First-principles data

Crystal; Space group; Case; Theory; Remark; Result; experiment
CdZn5S4Se2; Pm; Bi incorporated on the Se sublattice (site 1 of 2), 1 in 4; r²SCAN+D4; doubtful; "net spin magnetisation per cell 0.104 Bohr magnetons; largest atomic spin magnetic moment 0.047 Bohr magnetons"; -
Hf5Al11; P4mm; Ni incorporated on the Al sublattice (site 2 of 7), 1 in 22; OFR2; doubtful: it includes the strain energy of another functional's geometry; ΔE_sub -0.16 eV; -
delafossite LaCuO2; R-3m; Nb substituting for La, 1 in 8; r²SCAN+D3(BJ); doubtful: it includes the strain energy of another functional's geometry; ΔE_sub 4.85 eV; -
MgGa2Se2Te2; C2; -; DFT (PBEsol); -; atomic volume 28.3 A^3/atom; -
Ba2Cu4GeSb3; P-4m2; -; AM05; -; D(E) averaged from about 0.4 eV below to about 0.4 eV above E_F 0.344 states/eV per atom; -
V2Ru3Ge2; R3m; -; DFT (PBEsol); -; lowest optical-branch frequency at the BZ center (negative for an imaginary mode) 129.1 cm⁻¹; -
Zn3STe2; Imm2; (010) surface, 12.4 Å film; HSE06 hybrid DFT; -; electron affinity (EA) 3.42 eV; -
HfGe2; Cmcm; -; HSE06 hybrid DFT; doubtful: it includes the strain energy of another functional's geometry; heat of formation -0.51 eV/atom; -
In2AlGa3P4As2; C2; -; DFT-LDA; doubtful: it includes the strain energy of another functional's geometry; heat of formation -0.34 eV/atom; -
CuC4N6; P42/mnm; -; PBEsol+SOC; -; "largest atomic spin magnetic moment 0.637 Bohr magnetons; maximum absolute m_orb over all atomic sites 0.035 Bohr magnetons"; CuC4N6 (Pnnm): ordered moment 1.05 μB (powder, for Cu)
CrB-type yttrium monosilicide; Cmcm; Ca incorporated on the Y sublattice, 1 in 16; r2SCAN meta-GGA; -; D(E) averaged from about 0.4 eV below to about 0.4 eV above E_F 0.493 states/eV per atom; -
HfWO5; Pm; neutral missing W atom (site 2 of 2), 28-atom cell, from the pure elements; DFT (PBEsol); doubtful: the cell isn't fully relaxed; ΔE_f 15.79 eV; -
InAlGa3P3As2; Cm; -; DFT (PBEsol); -; "directionally averaged hole effective mass (harmonic mean) 0.179 m0; mixing enthalpy with respect to Imm2 InAl4P3As2 and Imm2 InGa4P3As2 5.462 meV per atom"; -
plumboselite (Pb3SeO5); Cmc21; Sb substituting for Se, 1 in 4; HSE06 hybrid DFT; doubtful: it includes the strain energy of another functional's geometry; ΔE_sub 0.53 eV; -
brucite-type H2CoO2; -; -; rev-vdW-DF2; -; "D(E) averaged from about 0.2 eV below to about 0.2 eV above E_F 0.918 states/eV per atom; spin polarization near the Fermi level -99.88 %; largest atomic spin magnetic moment 2.612 Bohr magnetons"; -
AgAu2Sn; Cmc21; -; DFT (PBEsol); -; atomic volume 19.1 A^3/atom; -
In6GaSb7; P1; -; HSE06 hybrid DFT; -; "computed maximum gap around the Fermi energy 0.387 eV; computed electronic gap between occupied and empty levels 0.387 eV"; -
MgAu2ZnAl; P3m1; (11-20) surface plane, 6.7 Å film; r2SCAN meta-GGA; -; "mean nearest-neighbor separation 2.572 Å; vertical distance between the film's topmost and bottommost nuclei 4.732 Å; minimum interatomic distance 2.515 Å"; -
Ba5Ge2Bi; I4/mcm; neutral missing Ge atom, 32-atom cell; r2SCAN meta-GGA; -; maximum displacement of a host atom from its unrelaxed position 0.239 Å; -
Zr4RhGe; I422; (100) surface plane, 6.5 Å film; r²SCAN+SOC; -; E_vac − E_F 3.19 eV; -
MgZr2Mo; P4/mmm; (110) surface, 9.6 Å film; HSE06 hybrid DFT; doubtful: it includes the strain energy of another functional's geometry; γ_surf 1.79 J/m²; -
Ti5Te4; I4/m; -; BEEF-vdW; -; D(E) averaged from about 0.4 eV below to about 0.4 eV above E_F 0.932 states/eV per atom; -
ScHfZr6; P-6m2; neutral Hf antisite on the Zr site (site 2 of 2), 24-atom cell, from the pure elements; HSE06 hybrid DFT; doubtful: it includes the strain energy of another functional's geometry; ΔE_f 0.02 eV; -
La2Y3; R-3m; (11-20) surface plane, 5.4 Å film; r2SCAN meta-GGA; -; E_vac − E_F 2.80 eV; -